DFT results

Crystal, Symmetry, Case, Method, Remark, Result, measured
Co1 Ni5 Pd1 Pt1, P4/mmm, uniaxial strain ∥ [110]: +1%, DFT (PBEsol), -, atomic volume 11.7 A^3/atom, -
barium iron tantalate, P4/mmm, "P4/mmm ordering, 67% unlike pairs", hybrid DFT (HSE06), not the ground state, max. atomic spin moment ms 4.242 Bohr magnetons, -
rock-salt TiC, Fm-3m, -, GFN1-xTB (tight binding), -, atomic volume 9.8 A^3/atom, volume 10.13 Å³/atom (diffraction)
RbHg2AlTe4, I222, -, hybrid DFT (HSE06), -, calculated minimum vertical band gap 2.094 eV; hole effective mass mh* harmonically averaged over directions 1.057 m0, -
BaMoPO6, P312, -, DFT (r2SCAN), doubtful, hole effective mass mh* harmonically averaged over directions 2.627 m0, -
Hg3 S2 Te2 Zn1, P3m1, under biaxial strain of +1.2% in the (0001) plane, OFR2, -, calculated bandgap 0.00 eV, -
As1 Fe3, P6_3/mmc, -, DFT (r2SCAN), -, DOS near EF (about ±0.2 eV) 0.476 states/eV per atom; spin polarization near the Fermi level -30.34 %; polycrystalline shear modulus in the Voigt-Reuss-Hill approximation 46.65 GPa; E_Hill 125.8 GPa; max. atomic spin moment ms 2.788 Bohr magnetons; energy per atom referenced to the Pm-3m structure 33.42 meV per atom, -
Ge3 Hf3 Ni1 Pt2, P3m1, -, DFT (r2SCAN), -, ΔEf -0.96 eV/atom, -
Ge1 Sc2 Se1, Pmmn, -, DFT (r2SCAN), -, atomic volume 20.9 A^3/atom, -
Nb2 S1 Se1, Cm, under biaxial strain of -1% in the (001) plane, PET-MAD-S 1.6 (machine-learned potential), -, atomic volume 16.6 A^3/atom, -
FeSn5, I4/mcm, -, HSE12, -, DOS near EF (about ±0.4 eV) 0.443 states/eV per atom; spin polarization near the Fermi level -3.67 %; max. atomic spin moment ms 3.403 Bohr magnetons, -
Al2 Mg3 P4, C2/c, -, SevenNet-0 (machine-learned potential), -, atomic volume 20.0 A^3/atom, -
Ag1 Br6 Pd1, C2/m, "biaxially strained by +1.5% in the (001) plane, cell otherwise fixed", r2SCAN+D3(BJ), -, mean nearest-neighbour distance 2.514 Å; shortest Pd–X distance (X in the first shell) 2.493 Å; first-shell Pd bond distance (max.) 2.513 Å, -
Ba2 Ir1 N6, Fm-3m, -, DFT (r2SCAN), doubtful, average distance from the N site to its first coordination shell 1.936 Å, -
Rh4 S3 Sb4 Se1, R3, under biaxial strain of +3% in the (0001) plane, hybrid DFT (HSE06), -, unit-cell edge length a 8.853 Å; length of lattice vector c 10.21 Å; density ρ 7.721 g/cm3; mean nearest-neighbour distance 2.498 Å; shortest Sb–X distance (X in the first shell) 2.523 Å; first-shell Sb bond distance (max.) 2.616 Å, -
C1 Si7, I-42m, -, DFT (r2SCAN), -, atomic volume 17.1 A^3/atom, -
BZO, I4/mcm, -, DFT (PBEsol), -, median optical transition energy E_med 8.126 eV, -
I6 V1 Zr1, P-31m, -, r2SCAN+D3(BJ), -, me* 0.81 m0, -
Al1 Mg1 Nb1 Os1, F-43m, -, N12, -, atomic volume 15.3 A^3/atom, -
I6 Nb1 V1, P-31m, -, DFT (LDA), doubtful: it includes the strain energy of another functional's geometry, ΔEf -0.82 eV/atom, -
S1 Te2 Zn3, Imm2, -, Stillinger-Weber (force field), -, atomic volume 25.4 A^3/atom, -
In3 S4, C2/m, -, DFT (LDA), without LO-TO splitting, top zone-centre optical mode 290 1/cm, -
InCuO, Cmme, at 7.5 GPa, optB88-vdW, -, calculated bandgap 0.00 eV, -
Co2 Fe5 Ni1, R3m, under biaxial strain of +1.2% in the (0001) plane, DFT (r2SCAN), -, unit-cell edge length a 4.061 Å; length of lattice vector c 19.59 Å; density ρ 8.115 g/cm3; mean nearest-neighbour distance 2.425 Å; shortest Ni–X distance (X in the first shell) 2.450 Å; first-shell Ni bond distance (max.) 2.490 Å, -
tantalum(IV) sulfide, Pa-3, -, DFT (LDA), -, DOS near EF (about ±0.4 eV) 0.888 states/eV per atom, -
Co1 Cu1 H6 K2, P-3m1, -, DFT (PBEsol), -, lowest zone-center optical phonon frequency (negative if imaginary) 78.91 1/cm, -
Cd3 Se3 Te1 Zn1, Pm, -, HISS, -, calculated bandgap 1.95 eV, -
As2 In3 P1, I-4m2, -, DFT (r2SCAN), -, atomic volume 27.5 A^3/atom, -
aluminium sulfide, Cm, -, GLLB-SC, -, calculated bandgap 3.83 eV, Al2S3 (wurtzite): band gap 4.1 eV (298 K)
Ag2 Au2 Ga1, P4/mbm, -3% axial strain along [110] at fixed cross-section, DFT (PBEsol), doubtful, strain energy Es 9.757 meV per atom, -
Ag1 Hf1 Si2, P4/nmm, -, HSE03+SOC, -, atomic volume 16.7 A^3/atom, -
Cd4 Cu1 Mn1 Sc2, Amm2, -, PBEsol+DMFT, -, maximum dynamically screened moment of a d shell in the paramagnetic state 3.213 Bohr magnetons; largest instantaneous d-shell moment m_inst 3.403 Bohr magnetons, -